First-principles data

DFT-r2SCAN gives ordered In0.25Ga0.75N (R3m, rhombohedral) an a of 3.269 Å, a lattice parameter c of 32.28 Å, a density of 6.336 g/cc, a ⟨dNN⟩ of 1.963 Å, a d_min(In–first shell) of 2.086 Å and a longest In bond length in the first coordination shell of 2.173 Å.
DFT-PBEsol gives Sc2Ti2CdSb (I4mm, tetragonal) a net magnetic moment μ of 0.11 Bohr magnetons per atom.
In the lab, PtGa (P213) shows a formation enthalpy of -114.6 kJ/mol (298 K, direct synthesis calorimetry). SevenNet-l3i5 (machine-learned potential) predicts that PtGa (R-3m, rhombohedral) (remark: doubtful: it includes the strain energy of another functional's geometry) has a formation energy from the elements of -0.51 eV/atom.
DFT (LDA) predicts that AuCu3 (Pmm2, orthorhombic) has a reflectance R at λ = 589 nm of 71.00 %, a 589 nm refractive index of 1.482, an extinction coefficient κ (λ = 589 nm) of 3.779, a 193 nm refractive index of 1.097 and an extinction coefficient κ (λ = 193 nm) of 1.483.
MN15-L predicts that FeAgO4 (I-4, tetragonal) (ε_biax = +1.6% in the (100) plane) has a net magnetic moment μ of 0.20 Bohr magnetons per atom.
DFT-r2SCAN gives CsIO3 (R3m) (-0.8% biaxial strain in the (0001) plane) a lowest zone-centre optic mode frequency (negative when imaginary) of 80.87 cm-1.
optB88-vdW predicts that NbPt4Se8Te2 (P3m1, trigonal) (ε_biax = +1.6% in the (0001) plane) has a near-Fermi-level density of states (DOS, window half-width ≈ 0.4 eV) of 0.355 states/eV per atom.
DFT-PBEsol gives Cd3Mg2SSe4 (R3m, rhombohedral) a CBM effective mass of 0.12 m_e.
MN15-L gives Ti2CoPtSi2 (R3m) (on the lattice of Ti2CoNiSi2) a near-Fermi-level density of states (DOS, window half-width ≈ 0.2 eV) of 0.500 states/eV per atom.
DFT-r2SCAN predicts that LaIr3Ni2 (P6/mmm, hexagonal) has a near-Fermi-level density of states (DOS, window half-width ≈ 0.2 eV) of 0.824 states/eV per atom, an arithmetic mean of the Voigt and Reuss shear moduli of 88.51 GPa, a Hill Young's modulus EH of 233.4 GPa, a C11 of 324.5 GPa, a C12 of 174.3 GPa and a C13 of 143.3 GPa.
DFT-PBEsol gives Cs2Rb2Au2PAs (Pm, monoclinic) a formation energy from the elements of -0.46 eV/atom.
PBEsol+DMFT predicts that La5Nb2O12 (C2/m) (+2.25% uniaxial strain along [100], other dimensions held) has a maximum dynamically screened moment of a d shell in the paramagnetic state of 0.199 μ_B, a highest instantaneous on-site magnetic moment of the d electrons of 1.413 μ_B and a ratio of the quasiparticle effective mass to the band mass of 1.354.
DFT-PBEsol predicts that YP5 (P21/m) (+3% uniaxial strain along [100]) has a cell volume per atom of 19.9 A^3/atom.
rev-vdW-DF2 predicts that Mn2CoS2O4 (Cm, monoclinic) (ε_[010] = +0.8%, uniaxial) (remark: doubtful) has a spin polarisation near the Fermi level of 70.82 %.
SOGGA11 gives In3GaP3Sb (Amm2, orthorhombic) (remark: without LO-TO splitting) a highest Γ-point phonon frequency of 325 cm-1.
DFT-HSE06 gives TlNbOBr4 (C2) a calculated VBM–CBM gap of 1.81 eV.
MACE-MPA-0 (machine-learned potential) gives Nb2WCo5 (Imm2, orthorhombic) a bulk modulus B of 217 GPa.
DFT (LDA) gives Sc2Ti3N4 (P-3m1) (+2% biaxial strain in the (0001) plane, other dimensions held) a near-Fermi-level density of states (DOS, window half-width ≈ 0.2 eV) of 0.493 states/eV per atom.
DFT-PBEsol gives Ag3TeSe4 (Cmmm, orthorhombic) (uniaxial [001] strain of +1%, laterally clamped) (remark: doubtful) a near-Fermi-level density of states (DOS, window half-width ≈ 0.4 eV) of 0.438 states/eV per atom.
DFT-r2SCAN gives FeIr3 (P63/mmc) (on the lattice of MoIr3) a net magnetic moment μ of 0.86 Bohr magnetons per atom.
rVV10 gives CaPdS2O (Cmcm, orthorhombic) (fixed SrPdS2O cell) a calculated VBM–CBM gap of 0.00 eV.
DFT-PBEsol predicts that Cd2Ta3O8 (C2/m, monoclinic) has a formation energy from the elements of -2.15 eV/atom.
DFT-r2SCAN gives HfZr2CrC4 (P-1) (P-1 order) a formation energy from the elements of -0.69 eV/atom.
DFT-r2SCAN predicts that CdHg2Te3 (Cmc2_1, orthorhombic) (remark: doubtful: the gap is so narrow that the bands may be crossed or inverted) has a calculated VBM–CBM gap of 0.08 eV.
SG4 predicts that LiAgAlInS4 (I-4, tetragonal) (shear strain of +0.75% between the [001] and [100] directions) (remark: doubtful) has a directionally averaged hole effective mass (harmonic mean) of 1.526 m_e.
r2SCAN+D3(BJ) predicts that MoPd2 (Immm, orthorhombic) has a formation energy from the elements of -0.09 eV/atom.
MACE-MPA-0 (machine-learned potential) gives Sr2NiAg (P6_3/mmc, hexagonal) (fixed Sr2NiCu cell) an arithmetic mean of the Voigt and Reuss shear moduli of 11.66 GPa, a Hill Young's modulus EH of 31.65 GPa, a C11 of 71.32 GPa, a C12 of 46.53 GPa, a C13 of 18.20 GPa and a C33 of 46.24 GPa.
BEEF-vdW gives FePd4Ni4 (I4/mmm, tetragonal) a near-Fermi-level density of states (DOS, window half-width ≈ 0.2 eV) of 1.025 states/eV per atom, a spin polarisation near the Fermi level of -71.97 % and a maximum atom-resolved spin moment of 3.143 μ_B.
r2SCAN+D3(BJ)-ATM gives SiH2Br2 (C2/c) (remark: doubtful) a CBM effective mass of 0.78 m_e.
SevenNet-0+D3(BJ) (machine-learned potential) predicts that ZnIn2Se4 (R3m, rhombohedral) has a bulk modulus B of 38 GPa.
DFT (LDA) predicts that cubic perovskite BaVO3 has a near-Fermi-level density of states (DOS, window half-width ≈ 0.2 eV) of 0.345 states/eV per atom and a spin polarisation near the Fermi level of 7.10 %.
DFT-HSE06 predicts that RbBaCl3 (P4/mbm, tetragonal) (remark: doubtful: two programs disagree under PBEsol) has a directionally averaged hole effective mass (harmonic mean) of 2.717 m_e.